sodium telluride(010) slab (Pnma), 4.8 Å thick film
functional: PBE0@PBE
calculated smallest direct gap: 3.118 eV

Li₄PCl(112̄0) slab (R3̄m), 10.5 Å thick film
functional: PBE0@PBE
calculated smallest direct gap: 2.699 eV

CdZnSSe(010) slab (Pmc2₁), 7.0 Å thick film
functional: GLLB-SC
calculated smallest direct gap: 3.128 eV
experiment: Cd0.5Zn0.5S0.5Se0.5 (wurtzite, P63mc): band gap = 2.45 eV (film, 300 K, optical transmission)

yttrium oxytelluride(100) slab (I4/mmm), 7.8 Å thick film
functional: PBEsol
calculated smallest direct gap: 0.886 eV

hafnium germanate(100) slab (Cmmm), 16.5 Å thick film
functional: PBE
calculated smallest direct gap: 0.940 eV

α-cristobalite silica
functional: PBE0@PBE
calculated smallest direct gap: 8.094 eV
experiment: SiO2 (P42/mnm): optical gap = 8.75 eV (single crystal, 290 K, optical absorption threshold)

MgZn₂SeTe₂(100) slab (Imm2), 6.4 Å thick film
functional: PBE0@PBE
calculated smallest direct gap: 3.506 eV

InAl₂P₃(100) slab (Imm2), 5.9 Å thick film
functional: HSE06@PBE
calculated smallest direct gap: 1.488 eV

In₂GaAlN₄(112̄0) slab (P3m1), 6.7 Å thick film
functional: PBE0@PBE
calculated smallest direct gap: 2.588 eV

beta-vanadium pentoxide (P2₁/m)
functional: optB88-vdW
calculated smallest direct gap: 1.766 eV
experiment: V2O5 (Pmmn): smallest direct gap = 2.3 eV (powder, diffuse reflectance)

InAlAsSb(112̄0) slab (P3m1), 8.6 Å thick film
functional: HSE06
calculated smallest direct gap: 1.830 eV

CsNa₂BO₃(100) slab (Pmmn), 14.7 Å thick film
functional: HSE06@PBE
calculated smallest direct gap: 3.768 eV

SnBiSbTe₄ (R3m), atomically thin sheet, 1 ML
functional: HSE03
calculated smallest direct gap: 0.996 eV

Ge₂SSe (P2₁/m)
functional: GLLB-SC
calculated smallest direct gap: 2.079 eV
experiment: Ge2SSe (alloy, Pnma): smallest direct gap = 1.38 eV (polarised absorption and photoreflectance)

In₄TeSeS₂ (Cm)
functional: r²SCAN+D3(BJ)
calculated smallest direct gap: 1.004 eV

Na₃PN₂O₆(010) slab (Imm2), 15.7 Å thick film
functional: r2SCAN
calculated smallest direct gap: 2.735 eV

2H-tungsten ditelluride, atomically thin sheet, number of layers: 4
functional: HSE06@PBE
calculated smallest direct gap: 1.541 eV

CsGeBr₂Cl(010) slab (Cm), 12.0 Å thick film
functional: HSE06@PBE
calculated smallest direct gap: 3.465 eV

tetragonal silver gallium sulfide(110) slab, 4.1 Å thick film
functional: PBE0@PBE
calculated smallest direct gap: 4.487 eV
experiment: bulk AgGaS2 (chalcopyrite, I-42d): band gap = 2.73 eV (300 K)

trirutile-type magnesium tantalate(001) slab, 13.9 Å thick film
functional: HSE06@PBE
calculated smallest direct gap: 4.734 eV
experiment: MgTa2O6 (P42/mnm): optical gap = 4.28 eV (at an unstated temperature, from the absorption edge in transmission, on a single crystal)

LaBC(100) slab (I4mm), 9.9 Å thick film
functional: r²SCAN+SOC
calculated smallest direct gap: 1.044 eV

CsKPtCl3Br3 (R3m), (11-20) surface, 11.2 Å film
functional: PBEsol
calculated smallest direct gap: 1.500 eV

In₂SeS (P3m1), atomically thin sheet, number of layers: 4
functional: LDA
calculated smallest direct gap: 0.616 eV

Bi₂Sb₂Se₃Te₃ (Cm)
functional: HSE06@PBE
calculated smallest direct gap: 1.104 eV

alpha-Ga2O3 (R-3c)
functional: HSE06@PBE
calculated smallest direct gap: 4.602 eV
experiment: smallest direct gap = 5.3 eV (α (corundum))

HfO2 (P42/nmc), (100) surface, 7.1 Å film
functional: HSE03
calculated smallest direct gap: 5.152 eV
experiment: bulk HfO2 (phase not stated): smallest direct gap = 5.9 eV

orthorhombic zinc silicon nitride(010) slab (Pna2₁), 9.4 Å thick film
functional: HSE06@PBE
calculated smallest direct gap: 4.173 eV

LiAsSe₂(110) slab (C2/m), 5.4 Å thick film
functional: HSE06@PBE
calculated smallest direct gap: 0.551 eV
experiment: bulk LiAsSe2 (Cc): optical gap = 1.06 eV (at an unstated temperature)

rocksalt lead sulfide(001) slab (Fm3̄m), 8.8 Å thick film
functional: HSE06@PBE
calculated smallest direct gap: 1.378 eV
experiment: bulk PbS (rocksalt, Fm-3m): smallest direct gap = 0.41 eV (300 K, direct)

anatase TiO2 (I41/amd), (110) surface, 6.7 Å film
functional: HSEsol
calculated smallest direct gap: 3.683 eV
experiment: bulk TiO2 (anatase, I41/amd): smallest direct gap = 3.5 eV

Sc₂InN₃, film, in (001) orientation,, ~10 Å thick ({110} of the parent cubic lattice), outermost Sc replaced by Al
functional: HSE06
calculated smallest direct gap: 0.983 eV

GaAlAs₂ (Pmn2₁)
functional: HSE06@PBE
calculated smallest direct gap: 1.977 eV